* MgB2N2 in R-3m: r2SCAN m_p* (large electron polaron) 0.533 m₀, phonon-renormalized hole mass (Fröhlich polaron) 0.551 m₀, Fröhlich α_e 0.75, Fröhlich polaron binding energy for electrons 79.9 meV, Fröhlich coupling constant for holes 0.90, hole Fröhlich polaron binding energy E_pol 97.4 meV
* CsNaAu2Te2 in Ibam: r2SCAN total (electronic + ionic) dielectric constant 8.5
* ZrIr3B4 in P63/m: r2SCAN+rVV10 net magnetic moment μ 0.00 μB/atom
* Pb2BiO2 in C2/m: HSE06 calculated E_g (direct) 0.95 eV
* zinc-blende CuCl in F-43m: r2SCAN ε_∞ (r2SCAN) 4.50 [expt.: electronic permittivity 3.61 (sphalerite)]
* Tl2AsF5 in Fmm2: r2SCAN+rVV10 atomic volume 18.4 Å³ per atom
* LaZnPO in R-3m, temperature: 300: r2SCAN fractional four-phonon contribution to the inverse lifetime of heat-carrying phonons at 300 K from Boltzmann transport theory at the r2SCAN level 6 %, mean free path above which phonons carry half of the heat at 300 K (Boltzmann transport, r²SCAN) 75.8 nm
* SnGeTe2 in R3m: r2SCAN+rVV10 density 6.27 g/cc, signed distance to the hull of all other phases (positive above) 23 meV atom⁻¹, cohesive energy 3.28 eV per atom
* KAg3S2 in P-3m1: r2SCAN+rVV10, averaged at 300 K average hole effective mass 0.66 m₀
* BaMg2(PO4)2 in P21/c: r2SCAN (remark: without LO-TO splitting) ω_max(Γ) 1130 cm⁻¹
* otavite (CdCO3) in R-3c: HSE06 E_form -1.42 eV per atom [expt.: formation enthalpy -750.6 kJ/mol]
* BaAl2S4 in I422: r2SCAN atomic volume 25.8 Å³ per atom
* K2Cd2PbAs in P4mm: phonons alone in r2SCAN, at 300 K electron MFP at 300 K from r²SCAN 13.5 nm
* SO4Cl2 in C2: vdW-DF3-opt2 net magnetic moment μ 0.00 μB/atom
* Li4P2S6 in P-31m: r2SCAN, under hydrostatic pressure bulk modulus from hydrostatic compression 39 GPa
* Hg2SiTe4 in I-4: evGW0 from r2SCAN evGW0 direct band gap 1.45 eV
* NaLi4InO4 in P2/m: HSE06 calculated VBM–CBM gap 4.71 eV
* FeSi-type ZrSb: r2SCAN density 7.75 g/cc, signed distance to the hull of all other phases (positive above) 9 meV atom⁻¹, cohesive energy 4.92 eV per atom, total DOS at the Fermi energy 0.44 per eV per atom
* Li2SrTl3 in P6/mmm: r2SCAN net magnetic moment μ 0.00 μB/atom
* SrHg2IF in P4/nmm: r2SCAN+rVV10 density 7.65 g/cc, signed distance to the hull of all other phases (positive above) 47 meV atom⁻¹, cohesive energy 2.99 eV per atom, total DOS at the Fermi energy 0.05 per eV per atom
* CsNbB2O6 in Cm, element: Cs: PBEsol, harmonic lowest Γ-point optical phonon frequency (PBEsol, negative if imaginary) 48 cm⁻¹, PBEsol wavenumber of the highest mode at q = 0 with no LO-TO correction 1353 cm⁻¹, lowest cell-doubling zone-boundary phonon frequency from PBEsol (imaginary frequencies given as negative) 12 cm⁻¹, PBEsol minimum phonon frequency ω_min (negative if imaginary, otherwise set to 0) 0 cm⁻¹, upper edge of the PBEsol phonon spectrum 1497 cm⁻¹, average phonon frequency (PBEsol) 495 cm⁻¹
* KCu4Sb2 in R-3m: r2SCAN atomic volume 20.6 Å³ per atom
* Ca3HgGe in P4/nmm: r2SCAN largest local moment 0.03 μ_B, net magnetization 0.02 T, absolute value of the spin polarization at E_F 23 %
* KTi2Bi2H in P4/mmm: PBEsol electrical resistivity at 300 K 23.5 uOhm cm
* AgGaSe2 in P-4m2, element: Ag: a learned potential, harmonic, on a structure that the potential relaxed and DFT didn't minimum optical mode frequency at Γ from a machine-learning force field (MLFF, imaginary modes negative) 39 cm⁻¹, ML-potential frequency of the top Gamma-point phonon excluding the LO shift 280 cm⁻¹, lowest vibrational wavenumber among modes that double the unit cell (machine-learned force field, negative when imaginary) 25 cm⁻¹, most negative phonon frequency (MLIP, 0 if no imaginary modes) 0 cm⁻¹, maximum phonon frequency (machine-learning potential) 299 cm⁻¹, ⟨ω_ph⟩ (ML potential) 144 cm⁻¹ [expt.: AgGaSe2 (I-42d): highest zone-centre phonon 252.1 cm⁻¹ (polarised infrared spectroscopy)]
* YbAl2S4 in Cccm: HSE06 calculated VBM–CBM gap 3.26 eV
* CdPbBi2 in R-3m: PBE density 9.50 g/cc, signed distance to the hull of all other phases (positive above) 99 meV atom⁻¹, cohesive energy 2.09 eV per atom, total DOS at the Fermi energy 0.62 per eV per atom
* GeF3 in P21/c: a symmetry test for polarity (on r2SCAN's structure) theoretical polarization switching field 0.0 MV/cm
* MgZn7 in P-6m2: r2SCAN atomic volume 14.8 Å³ per atom
* LiPd2Te in Fm-3m: r2SCAN atomic volume 16.4 Å³ per atom
* BaPdH3 in I4/mcm: r2SCAN net magnetic moment μ 0.00 μB/atom
* Y3Ru in Pnma: r2SCAN net magnetic moment μ 0.00 μB/atom